DFT results

r²SCAN+D4 run on Ba3VSe5 (space group I4/mcm) finished: bulk elastic modulus = 38 GPa
r²SCAN run on BaFeRh₃As₃ (space group Cmme) finished: bulk elastic modulus = 97 GPa
r²SCAN+rVV10 run on downeyite (selenium dioxide) finished: bulk elastic modulus = 31 GPa
r²SCAN run on Ba₂₇O₂₆(O₂) (space group I4/mmm) finished: bulk elastic modulus = 75 GPa
r²SCAN+rVV10 run on Zn₂In₂GaAs₃Te₂ (space group C2) finished: bulk elastic modulus = 58 GPa
r²SCAN run on ThPt₃ (space group P6₃/mmc) finished: bulk elastic modulus = 186 GPa
r²SCAN run on CaMgAlPN4 (space group I-4) finished: bulk elastic modulus = 150 GPa
r²SCAN run on NbMoO4 (space group P21) finished: bulk elastic modulus = 256 GPa
r²SCAN run on ZrTa₂C₂ (space group Immm) finished: bulk elastic modulus = 218 GPa
r²SCAN run on EuAg₂₃MgRh₇F₄₈ (space group P1) finished: bulk elastic modulus = 63 GPa
PBEsol run on YPt2 (space group Fd-3m) finished: bulk elastic modulus = 184 GPa
r²SCAN+rVV10 run on Ti2MoTe2S4 (space group P63/mmc) finished: bulk elastic modulus = 41 GPa
r²SCAN run on SrF2 (space group Pnma) finished: bulk elastic modulus = 74 GPa; vs lab value: bulk modulus 74 GPa (powder, diamond-anvil X-ray diffraction)
r²SCAN run on Cs₆Cu₃MnTa₂Se₄S₈ (space group Fddd) finished: bulk elastic modulus = 18 GPa
r²SCAN+rVV10 run on Mg₄In₅ (space group Cmmm) finished: bulk elastic modulus = 49 GPa
r²SCAN run on Co₃NiSi₈ (space group Pm-3m) finished: bulk elastic modulus = 195 GPa